compound & symmetry & system & experiment & functional & result \\
\hline
hessite (Ag$_{2}$Te) & - & +1.5% biaxial strain in the (001) plane & - & r2SCAN meta-GGA & longest Te bond length in the first coordination shell 3.239 Å; perpendicular strain ε$_{⊥}$ along the (001) normal -1.553 % \\
HgIn & R-3m & - & volume = 24.25 Å³/atom (diffraction) & DFT-LDA & V/N 24 Å³ per atom \\
B20 RuSi & - & - & - & DFT (PBEsol) & G$_{H}$ 110.6 GPa; aggregate Young's modulus Y (VRH) 286.1 GPa; C11 330.7 GPa; C12 181.6 GPa; C44 144.0 GPa \\
Mo$_{6}$Co$_{6}$C & Fd-3m & - & - & DFT (PBE) & V/N 12 Å³ per atom \\